Computed values

Within r²SCAN+rVV10, Pr3Si2S8I [C2/c] is found to have a ΔH_f of -1.7 eV per atom.
hexagonal La2Al3Sn [P6/mmm] was studied in r2SCAN, where its ΔH_f equals -0.6 eV per atom.
Hf2Zn [I4/mmm] was studied in r2SCAN, where its ΔH_f equals -0.2 eV per atom.
orthorhombic MgAg5 [Cmmm] was studied in r2SCAN, where its ΔH_f equals -0.1 eV per atom.
trigonal cobalt(II) antimonate [P-31m] was studied in r²SCAN+U, where its ΔH_f equals -1.6 eV per atom.
Within r2SCAN, monoclinic Cu2B2Te3Se [C2] is found to have a ΔH_f of 0.0 eV per atom.
Within r²SCAN+rVV10, trigonal indium zinc sulfide [P3m1] is found to have a ΔH_f of -0.8 eV per atom.
rhombohedral Sc2SiTe [R-3m] was studied in r2SCAN, where its ΔH_f equals -1.1 eV per atom.
orthorhombic Ho3PS2 [Immm] was studied in r2SCAN, where its ΔH_f equals -2.2 eV per atom.
Within HSE06, orthorhombic K2NaInAs2 [Ibam] is found to have a ΔH_f of -0.6 eV per atom.
Within r2SCAN, monoclinic magnesium orthogermanate [C2/m] is found to have a ΔH_f of -2.4 eV per atom.
pyrochlore lutetium stannate was studied in r2SCAN, where its ΔH_f equals -2.8 eV per atom.
Within r2SCAN, Au3Pb [Pm-3m] is found to have a ΔH_f of 0.1 eV per atom.
Fe2Si [P-3m1] was studied in r²SCAN+rVV10, where its ΔH_f equals -0.2 eV per atom. As measured, Fe2Si (phase not stated) has a formation enthalpy of -0.269 eV/atom.
Within HSE06+D3, monoclinic Sn2WO5 [P2_1/c] is found to have a ΔH_f of -1.7 eV per atom.
tetragonal Pb2OSe [P4/nmm] was studied in r2SCAN, where its ΔH_f equals -0.9 eV per atom.
Within r²SCANh, orthorhombic Cs2Mg3Te4 [Ibam] is found to have a ΔH_f of -1.3 eV per atom.
Within r2SCAN, Co24Pt5 [I4/m] is found to have a ΔH_f of 0.0 eV per atom.
Within r²SCAN+rVV10, CsCl-type indium(II) telluride is found to have a ΔH_f of -0.1 eV per atom. Measurements on InTe (I4/mcm) find a formation enthalpy of -71.2 kJ/mol, or -0.369 eV/atom (298.15 K, direct synthesis in a calorimetric bomb).
Within r2SCAN, tetragonal Cr8Ru [I4/mmm] is found to have a ΔH_f of 0.0 eV per atom.
Within r²SCAN+D4, monoclinic AcSiSe3 [P2_1/c] is found to have a ΔH_f of -1.5 eV per atom.
orthorhombic Sc3Cu4Ge4 [Immm] was studied in r2SCAN, where its ΔH_f equals -0.6 eV per atom.
orthorhombic BaCd4Ge2 [Cmmm] was studied in r2SCAN, where its ΔH_f equals -0.3 eV per atom.
Within PBEsol, tetragonal Pr2Pt2In [P4/mbm] is found to have a ΔH_f of -0.9 eV per atom.